DFT results

[r2SCAN meta-GGA] niobium carbide (Nb5C4) (I4/m), (001) face (remark: on (001), next to Nb): E_a(NH3(g) dissociative adsorption, r2SCAN) = 0.27 eV, E_a(NH3* dissociation, r2SCAN) = 1.25 eV, transition-state (TS) energy for NH3 splitting at the r2SCAN level = 0.27 eV, DFT-r2SCAN energy of side-by-side NH3 dissociation products = -1.41 eV
[r2SCAN meta-GGA] K2F (P63/mmc), (10-13) surface: surface energy σ = 0.10 J/m^2
[r2SCAN+rVV10] Tl2In2SeS3 (Fmm2), (001) surface (remark: may be polar): surface energy σ = 0.77 J/m^2
[r2SCAN meta-GGA] intermetallic La2Zn17 (R-3m): average volume per atom = 16.3 Å³ per atom [measured: volume = 16.89 Å³/atom (diffraction)]
[r2SCAN meta-GGA] strontium copper arsenide (SrCuAs) (P213): formation energy = -0.82 eV atom⁻¹
[r2SCAN meta-GGA] silver osmium oxide (AgOsO3) (R-3c): calculated VBM–CBM gap = 0.38 eV
[r2SCAN+U] nickel technetium oxide (NiTc2O8) (P213) (remark: the magnetic order is undecided): net spin moment = 0.00 μB per atom
[HSE06 hybrid DFT] lanthanum copper indium oxide (LaCu7In6O14) (R-3): crystal density = 6.22 g/cm³, signed distance to the hull of all other phases (positive above) = 26 meV atom⁻¹
[r2SCAN meta-GGA] intermetallic MnAl2 (C2/c): net spin moment = 0.00 μB per atom
[r2SCAN+rVV10] Rb2TlPt3Ir3B7N7Te12 (P3): average volume per atom = 20.8 Å³ per atom
[r2SCAN, without spin-orbit coupling, over all directions] Na2SrGeS4 (I-42m): electron effective mass m* = 0.56 m_e
[r2SCAN meta-GGA] strontium beryllium oxide (SrBe3O4) (P-62c): formation energy = -2.99 eV atom⁻¹